Computed values

Task: estimate the DFT-PBEsol result for Al8AsP3Sb4 [R3m] (under uniaxial strain of +1% in the [11-20] direction) (remark: doubtful: the gap is so narrow that the bands may be inverted).
Answer: reciprocal of the direction-averaged inverse hole effective mass 0.215 m_e

Task: estimate the DFT-PBEsol result for rock-salt CHf (at a pressure of 10 GPa) (remark: without LO-TO splitting).
Answer: ω_max(Γ) 487 cm⁻¹

Task: estimate the PET-OMat-S (machine-learned potential) result for RbKCuBr4 [I-4m2].
Answer: formation energy from the elements -1.16 eV/atom

Task: estimate the HSE03 result for ordered Ge0.5Sn2.5N4 [Pm].
Answer: calculated bandgap 1.09 eV

Q: What does rVV10 give for CrPtS4 [P2/m] (biaxial ε∥ = +1%, (100) plane)?
A: The net magnetic moment μ is 0.41 μB per atom.

Q: What does PET-OMat-S+D3(BJ) (machine-learned potential) give for chloromagnesite (Cl2Mg) (biaxial ε∥ = +3%, (0001) plane)?
A: The volume per atom is 23.0 Å3/atom.
As measured, unstrained Cl2Mg (R-3m) has a volume of 21.88 Å³/atom (diffraction).

Task: estimate the SevenNet-l3i5 (machine-learned potential) result for Al2LaO6Y [P-3m1].
Answer: lowest ω_opt(Γ) (< 0 if imaginary) 98.78 cm⁻¹

Task: estimate the DFT-PBE result for Sb3As [R-3m] (-1.5% biaxial strain in the (0001) plane).
Answer: lowest ω_opt(Γ) (< 0 if imaginary) 43.71 cm⁻¹

Task: estimate the DFT-PBEsol result for B8N7Sb [Fmm2] (remark: doubtful: it includes the strain energy of another functional's geometry).
Answer: formation energy from the elements -0.40 eV/atom

Task: estimate the MACE-MPA-0 (machine-learned potential) result for Ti2NbRu3 [P4/mmm].
Answer: lowest ω_opt(Γ) (< 0 if imaginary) 82.25 cm⁻¹

Q: What does LAK give for GaInTe4Zn [C2] (biaxial ε∥ = -1.5%, (001) plane)?
A: The reciprocal of the direction-averaged inverse hole effective mass is 0.259 m_e.

Task: estimate the HSE06@PBE result for In2GeSiO7 [Cm].
Answer: calculated minimum vertical band gap 3.957 eV

Q: What does GW (G0W0 from PBE) give for GeO4Ti [Cmmm]?
A: The calculated bandgap is 2.63 eV.

Task: estimate the DFT (LDA) result for ZnO [R-3m] (on the lattice of NiO).
Answer: electron effective mass m* 0.25 m_e
Measurements on unstrained ZnO (hexagonal (C6v), P63mc) find an electron mass of 0.28 m_e (single crystal).

Task: estimate the SCAN result for MoN6Zr5 [P-6m2].
Answer: calculated bandgap 0.00 eV

Task: estimate the DFT-PBEsol result for Mo7Ti [C2/m] (under uniaxial strain of -3% in the [001] direction).
Answer: D(E) averaged from about 0.2 eV below to about 0.2 eV above EF 0.513 states/eV per atom

Task: estimate the DFT-PBE result for rock-salt NaCl [Fm-3m].
Answer: volume per atom 23.0 Å3/atom
In experiments on it, the volume is 22.19 Å³/atom (diffraction).

Task: estimate the DFT-PBEsol result for GeO8SiSn2 [P1].
Answer: calculated bandgap 1.55 eV

Q: What does DFT (r2SCAN) give for IrMnTi2 [P4/mmm] (remark: doubtful: it includes the strain energy of another functional's geometry)?
A: The formation energy from the elements is -0.68 eV/atom.

Task: estimate the DFT-PBEsol result for Cu3Au-type Ni3Pt.
Answer: volume per atom 11.7 Å3/atom

Task: estimate the DFT-PBE result for cubic perovskite HfO3Sr (under uniaxial strain of -1.6% in the [110] direction).
Answer: volume per atom 14.1 Å3/atom

Q: What does DFT-PBEsol give for Mo2C [Pbcn]?
A: The volume per atom is 12.2 Å3/atom.

Task: estimate the DFT-PBEsol result for Ga4PAs3 [Amm2].
Answer: density 5.044 g cm⁻³, average nearest-neighbor distance 2.405 Å, unit cell dimension a 3.966 Å, unit cell dimension b 7.927 Å, c-axis length 11.20 Å and average nearest-neighbor distance at the 4-coordinate Ga site 2.427 Å

Q: What does DFT-PBEsol give for a two-dimensional structure of HfSe2Te2V (+2% uniaxial strain along the shortest lattice vector, other dimensions fixed)?
A: The net magnetic moment μ is 0.23 μB per atom.

Task: estimate the r2SCAN+SOC result for C6HfNb2Ta2Ti [P3m1].
Answer: calculated bandgap 0.00 eV

Task: estimate the LAK result for ordered Ge0.5Si0.5O2 [P2] (at the lattice parameters of SnSiO4).
Answer: calculated bandgap 4.32 eV

Q: What does DFT (r2SCAN) give for VW [I41/amd] (remark: doubtful: it includes the strain energy of another functional's geometry)?
A: The energy relative to the ordered Cmmm structure is 4.580 meV/atom.

Task: estimate the DFT-PBE result for HfO8SiZr2 [Pmm2].
Answer: reciprocal of the direction-averaged inverse hole effective mass 1.478 m_e

Q: What does DFT (r2SCAN) give for a two-dimensional structure of S2Sn (isotropic in-plane strain of +1.5%)?
A: The lowest ω_opt(Γ) (< 0 if imaginary) is 197.3 cm⁻¹.

Q: What does HSE06@PBE give for GeSi2N4 [R3m] (at 10 GPa)?
A: The calculated bandgap is 4.13 eV.

Q: What does DFT-PBEsol give for HfSe4Si [P-4m2]?
A: The volume per atom is 22.1 Å3/atom.

Task: estimate the DFT-PBEsol result for Al4P2AsSb [Cm].
Answer: calculated bandgap 0.75 eV